Simulation summary

Q: What does r2SCAN give for 6H-SiC?
A: The ε_∞ is 6.61, the ionic part of the relative permittivity is 3.32, the index of refraction (n) is 2.57, the double refraction is 0.039, the reflectivity below the band gap is 0.193 and the optical polarizability is 3.21 Å³ per formula unit.
When SiC (P63mc) is measured, the electronic permittivity is 6.52 (6H), the refractive index is 2.72 (6H) and the size of the birefringence is 0.043 (6-layer polytype, at 589 nm, Thibault's sodium-light value).